## Al3Ga2InAs6 (P3m1), -0.8% uniaxial strain along [11-20]
GFN1-xTB (tight binding) results
volume: 22 Å^3/atom

## Mo2AgLuO8 (P-3m1)
r2SCAN+rVV10 results
enthalpy of formation: -2.3 eV per atom

## Pt2Al3 (P-3m1)
r²SCAN results
volume: 16 Å^3/atom

## CSe2 (carbon diselenide) (R-3c), at 1 GPa
HSE06+BSE results
median optical excitation energy: 5.934 eV

## Nb6Cr (C2/m), +1% biaxial strain in the (010) plane
GFN1-xTB (tight binding) results
volume: 18 Å^3/atom

## Zr2MnIr2CoAl2 (P-4m2)
PBEsol+DMFT results
largest persistent d-electron local moment in the paramagnet: 0.756 μ_B
largest instantaneous d-electron local moment: 1.994 μ_B
quasiparticle mass enhancement: 1.749

## CdGeTe (P3m1)
LDA results
enthalpy of formation: 0.0 eV per atom

## rhombohedral CuScO2, +1.5% biaxial strain in the (0001) plane
PBEsol results
volume: 13 Å^3/atom
experimental value: unstrained CuScO2 (R-3m): volume = 12.75 Å³/atom (diffraction)

## 1T-HfSe2 (P-3m1)
ωB97X results
computed E_g (direct): 6.529 eV
experimental value: smallest direct gap = 2.02 eV (1T, reflectivity)

## CsAuF6 (cesium hexafluoroaurate(V)) (R-3)
r²SCAN results
enthalpy of formation: -1.7 eV per atom

## Ag5Cu3 (P2/m)
PBEsol results
electronic DOS in a window of about ±0.2 eV centered on the Fermi energy: 0.306 states/eV per atom

## C4H5N3O2 (P1), at 4 GPa
rVV10 results
computed E_g (direct): 1.753 eV